Calculations on Ga5Al3As8 (Cm) (at 2 GPa) with PET-OMat-S (machine-learned potential) yield a volume of 23.0 Å³ per atom.

With CAM-B3LYP, we obtain for CuGaO2 (Pna21) (-1.6% uniaxial strain along [001]) a calculated band gap of 4.49 eV. Experimentally, unstrained CuGaO2 (Pna21) has a band gap of 1.47 eV (powder, diffuse reflectance absorption edge).